Calculated properties

compound, symmetry, method, Reuss bulk modulus KR at 300 K (r2SCAN) [GPa], experiment
ScNi6Ge4, R-3m, "r2SCAN, Reuss's bound at 300 K", 152.7, -
Cr2AlC MAX phase, -, "r2SCAN, Reuss's bound at 300 K", 152.7, "bulk modulus 165 GPa (powder, synchrotron X-ray diffraction in diamond-anvil cell)"
tetragonal Zn3CoFe8O16, "P-4m2, no. 115", "r2SCAN, Reuss's bound at 300 K", 176.4, -
Cu2Al3, P-3m1, "r2SCAN, Reuss's bound at 300 K", 109.7, -
cubic PbCr4S8, "F-43m, no. 216", "r2SCAN, Reuss's bound at 300 K", 57.4, -
trigonal HfTa3C2, "P-3m1, no. 164", "r2SCAN, Reuss's bound at 300 K", 227.9, -
orthorhombic Zr3Ni4Si4, "Immm, no. 71", "r2SCAN, Reuss's bound at 300 K", 173.2, -
monoclinic Y2Al2Sn3, "C2/m, no. 12", "r2SCAN, Reuss's bound at 300 K", 72.9, -